Simulation summary

HSE06 hybrid DFT gives half-Heusler LiCaAs (space group No. 216) a formation energy per atom of -1.07 eV/atom.
DFT (PBE) gives L10 FePd (space group P4/mmm) a formation energy per atom of -0.06 eV/atom.
r2SCAN+U gives rhombohedral MnPtO$_{3}$ (space group No. 148) a formation energy per atom of -1.26 eV/atom.
r2SCAN+rVV10 predicts that rhombohedral AlSe (space group No. 160) has a formation energy per atom of -0.82 eV/atom.
r2SCAN meta-GGA gives orthorhombic LaIrSb (space group No. 62) a formation energy per atom of -0.99 eV/atom.
r2SCAN meta-GGA predicts that triclinic Li$_{2}$CuO$_{2}$ (space group No. 2) has a formation energy per atom of -1.46 eV/atom. In experiments on Li2CuO2 (Immm), the formation enthalpy is -780.6 kJ/mol (powder, 298 K, HCl solution calorimetry at room temperature).
r2SCAN meta-GGA gives monoclinic ScVFeSi$_{2}$ (space group No. 12) (treated as non-magnetic) a formation energy per atom of -0.46 eV/atom.
r2SCAN meta-GGA gives orthorhombic NbMnB (space group No. 63) a formation energy per atom of -0.48 eV/atom.
r2SCAN meta-GGA gives Rb2PdC2 (space group P-3m1) a formation energy per atom of -0.04 eV/atom.
r2SCAN meta-GGA gives TiNbBe4 (space group F-43m) a formation energy per atom of -0.21 eV/atom.
r2SCAN+rVV10 predicts that tetragonal AcScSb (space group No. 139) has a formation energy per atom of -0.97 eV/atom.
r2SCAN meta-GGA predicts that NiZnGe (space group P4/mbm) has a formation energy per atom of -0.18 eV/atom.